Rb₂SiBrI₅(100) surface (space group I4mm, tetragonal), 7.9 Å film
functional: r2SCAN meta-GGA
ionization potential (IP): 6.01 eV

ordered Ga₀.₅Al₀.₅Sb (space group R3m, rhombohedral), Pb_{Al}, 1 in 7
functional: DFT (PBEsol)
a-axis lattice constant: 4.381 Å
c: 21.42 Å
avg. dopant–NN distance (4 neighbors): 2.925 Å
ΔV_atom/V_atom: 2.819 %

SiRu (space group P4/mmm, tetragonal), Pd_{Ru}, under -0.8% of biaxial strain in the (001) plane, 1 in 16
functional: DFT (PBEsol)
a-axis lattice constant: 2.886 Å
c: 2.947 Å
avg. dopant–NN distance (8 neighbors): 2.557 Å
ΔV_atom/V_atom: 0.736 %

ordered Ge₁.₅Si₁.₅N₄ (space group P6̄, hexagonal), Si_{Ge} (q = 0), 28-atom cell
functional: DFT (PBEsol)
theoretical width of the largest electronic gap close to E_F: 3.262 eV
theoretical energy gap between occupied and unoccupied states: 3.262 eV

Cs₃La₃Si₂I₄ (space group Cc, monoclinic), V_{Si} (q = 0) (site 1 of 2), 24-atom cell, from the pure elements
functional: AM05
remark: doubtful: it includes the strain energy of another functional's geometry
formation enthalpy: 2.42 eV

InGa₂SbAs₂ (space group P3m1, trigonal)
functional: PBE+D3
remark: doubtful
electronic DOS in a window of about ±0.4 eV centered on the Fermi energy: 0.049 states/eV per atom

Zr₂NiPtGe₂ (zirconium nickel platinum germanide) (space group P4̄m2, tetragonal)
functional: DFT-LDA
remark: doubtful: it includes the strain energy of another functional's geometry
formation energy per atom: -0.94 eV per atom

matlockite-type BaFBr, Te_{Br}, 25% Te
functional: DFT (PBEsol)
theoretical width of the largest electronic gap close to E_F: 3.099 eV
theoretical energy gap between occupied and unoccupied states: 0.000 eV
measured: undoped BaFBr (P4/nmm): band gap 8.3 eV (excitation spectrum threshold)

TaSiAs (space group P4/nmm, tetragonal), Ta_{As} (q = 0), 24-atom cell, from the pure elements
functional: MACE-MPA-0 (machine-learned potential)
formation enthalpy: 2.91 eV

hcp indium (space group P6₃/mmc, hexagonal)
functional: r2SCAN meta-GGA
electronic DOS in a window of about ±0.4 eV centered on the Fermi energy: 0.452 states/eV per atom

SrMn₂P₂ (strontium manganese phosphide) (space group P3̄m1, trigonal), (112̄0) surface plane, 3.8 Å film
functional: r2SCAN meta-GGA
electronic DOS in a window of about ±0.2 eV centered on the Fermi energy: 0.575 states/eV per atom
spin polarisation in the vicinity of the Fermi level: -23.38 %
max. atomic spin moment m_s: 3.246 μB

ordered Mg₀.₅Zn₀.₅O (space group R3̄m, rhombohedral), V_{Mg} (q = 0), under -1.6% of biaxial strain in the (0001) plane ({111} on the underlying cubic axes), 28-atom cell
functional: DFT-LDA
remark: doubtful
net spin magnetization integrated over the cell: 0.266 μB
max. atomic spin moment m_s: 0.021 μB

ordered InAs₀.₅Sb₀.₅(112̄0) surface (space group P3m1, trigonal), 4.4 Å film
functional: MS2
remark: doubtful: it includes the strain energy of another functional's geometry
surface energy per unit area: 0.38 J m⁻²

ordered MgSn₀.₅Si₀.₅O₃ (space group R3, rhombohedral)
functional: r2SCAN meta-GGA
mean atomic volume: 9.9 Å³/atom

HfSSe (space group P3m1), sheet, 1 layer
functional: r2SCAN meta-GGA
harmonic average of the effective mass of holes over crystal directions: 0.221 m_e

cesium triiodide(001) surface (space group Pnma, orthorhombic), 5.2 Å film
functional: HSE06@PBE
electron affinity: 3.68 eV

Ga₅NP₃As(100) surface (space group Imm2, orthorhombic), 7.5 Å film
functional: PET-OMat-S (machine-learned potential)
surface energy per unit area: 0.64 J m⁻²

ordered Si₀.₅Sn₀.₅ (space group R3m, rhombohedral), Bi_{Sn} (next to 4 Sn), 1 in 16
functional: DFT (PBE)
remark: doubtful: it includes the strain energy of another functional's geometry
substitutional energy: 0.56 eV

ordered Hf₀.₅Zr₀.₅C (space group P4/mmm, tetragonal)
functional: revPBE
remark: doubtful: it includes the strain energy of another functional's geometry
formation energy per atom: -0.95 eV per atom

AuCuSn2 (space group P-3m1), (10-10) surface, 11.0 Å film
functional: DFT (PBEsol)
average nearest-neighbor distance ⟨d_NN⟩: 2.646 Å
separation of the film's two opposite outermost atomic planes: 9.387 Å
minimum nearest-neighbour distance: 2.621 Å

HfZrO4 (space group Cmmm), (010) surface, 6.9 Å film
functional: DFT (PBE)
ionization potential (IP): 7.45 eV

TaNbWSe₄S₂ (space group Cm, monoclinic)
functional: PBE+D3(BJ)
average interlayer distance d: 6.205 Å

Hg2GeO4 (space group Fddd), sheet, 1 layer
functional: PBE+D3(BJ)
ionization potential (IP): 6.84 eV

CaMgTe₂ (calcium magnesium telluride) (space group P3m1, trigonal), (112̄0) surface plane, 11.8 Å film
functional: HSE06 hybrid DFT
ionization potential (IP): 5.84 eV

ordered W₀.₅Mo₀.₅SeTe (space group P6̄m2, hexagonal)
functional: rev-vdW-DF2
formation energy per atom: -0.37 eV per atom

ordered In₀.₅AlGa₀.₅O₃ (space group R3, rhombohedral)
functional: PBE+D3(BJ)
remark: doubtful: it includes the strain energy of another functional's geometry
InAl₃O₆–InGa₃O₆ mixing energy (R3 endmembers as reference): -0.548 meV atom⁻¹

Zn₂HfSnO₆ (zinc hafnium tin oxide) (space group P2₁/c, monoclinic), (010) surface plane, 5.4 Å film
functional: DFT-LDA
ionization potential (IP): 6.38 eV

rutile vanadium dioxide(100) surface, 9.1 Å film
functional: DFT (PBEsol)
electronic DOS in a window of about ±0.2 eV centered on the Fermi energy: 0.420 states/eV per atom
spin polarisation in the vicinity of the Fermi level: 87.72 %
max. atomic spin moment m_s: 1.340 μB

BaSrZnTeO₆ (space group F4̄3m, cubic)
functional: revPBE
harmonic average of the effective mass of holes over crystal directions: 1.166 m_e

ordered InSe₀.₇₅S₀.₂₅ (space group C2/m, monoclinic), sheet, 1 layer
functional: r2SCAN+D3(BJ)
cleaving energy: 0.25 J m⁻²

HfSnS₃Se (space group P3m1, trigonal), Cl_{S} (site 2 of 3), 1 in 12
functional: r2SCAN+D3(BJ)
theoretical width of the largest electronic gap close to E_F: 0.983 eV
theoretical energy gap between occupied and unoccupied states: 0.000 eV

ordered Hg₀.₅Zn₀.₅S (space group P3m1, trigonal)
functional: DFT-LDA
a-axis lattice constant: 3.911 Å
c: 26.07 Å